Computed values

Formula & Symmetry & System & Theory & Remark & Atomic volume [Å^3/atom] & expt. \\
\hline
monoclinic Sc₂CoNiZn₂ & C2/m & - & r2SCAN & - & 14.8 & - \\
Ti2TaCo & Ama2 & - & SevenNet-0 (machine-learned potential) & - & 15.2 & - \\
tetragonal CO₂ & P4₂/mnm & under an applied pressure of 1.5 GPa & PBEsol+D3(BJ) & - & 12.3 & CO2 (Pa-3) at ambient pressure: volume 14.82 Å³/atom (150 K, diffraction) \\
rhombohedral CsIrS₂ & R3m & - & rVV10 & - & 23.2 & - \\
LaGaH6 & R-3m & - & r2SCAN+rVV10 & - & 9.3 & - \\
monoclinic AgAuCl₄ & C2/m & uniaxial strain ε = +4.5% along [001] & PET-OMAD-S+D3(BJ) (machine-learned potential) & - & 24.2 & unstrained AgAuCl4 (C2/c): volume 24.88 Å³/atom (diffraction) \\
rhombohedral In₅GaAlN₇ & R3m & - & GFN1-xTB (tight binding) & - & 13.3 & - \\
NbRh & P4/mmm & - & PBEsol & - & 15.3 & volume 15.38 Å³/atom (diffraction) \\
orthorhombic In₃Se & Imm2 & - & PBEsol & doubtful: it relaxed to a cell whose proportions differ from the given one's by over 8% & 26.0 & - \\
cubic RbKZnSe & F-43m & - & AM05+U & - & 32.6 & - \\
orthorhombic Hf₂TiCrN₄ & Cmmm & - & PBEsol & - & 10.3 & - \\
trigonal Hf₂SnS₄Te₂ & P3m1 & - & r2SCAN+D3(BJ) & - & 25.3 & - \\
anti-La2O3-type Mg₃N₂ & - & biaxially strained by -1.5% in the (11-20) plane & r2SCAN & - & 11.2 & - \\
trigonal TlSnSbBr₆ & P312 & - & rSCAN & - & 38.2 & - \\
tetragonal FeCo₂Ni & I-4m2 & biaxially strained by +0.8% in the (001) plane & LDA & - & 10.3 & - \\
tetragonal Sr₂PtAuAl₁₂ & I4/mmm & - & PBEsol & - & 19.9 & - \\
orthorhombic CSi₄ & Imm2 & - & PBEsol & - & 15.5 & - \\
orthorhombic TaMoN₂ & Pmm2 & Pmm2-ordered, unlike-pair fraction 33% & PET-OMAD-S (machine-learned potential) & - & 10.3 & - \\
Ca3CoO & Pm-3m & - & PET-OMat-S (machine-learned potential) & - & 22.2 & - \\
hexagonal Mn₆BGe₂ & P-62m & - & PBEsol & - & 11.1 & - \\
Mg2Hf2Pt4SbAs3 & C2 & -0.8% biaxial strain in the (001) plane & SevenNet-l3i5 (machine-learned potential) & - & 20.0 & - \\
monoclinic Pd₄AuNiSn₄ & Pm & - & r2SCAN & - & 18.7 & - \\
Ag3TeSe4 & Cmmm & - & r2SCAN & - & 22.0 & - \\
trigonal TiV₃Pb₂Ge₂ & P3m1 & - & r2SCAN+rVV10 & - & 18.8 & - \\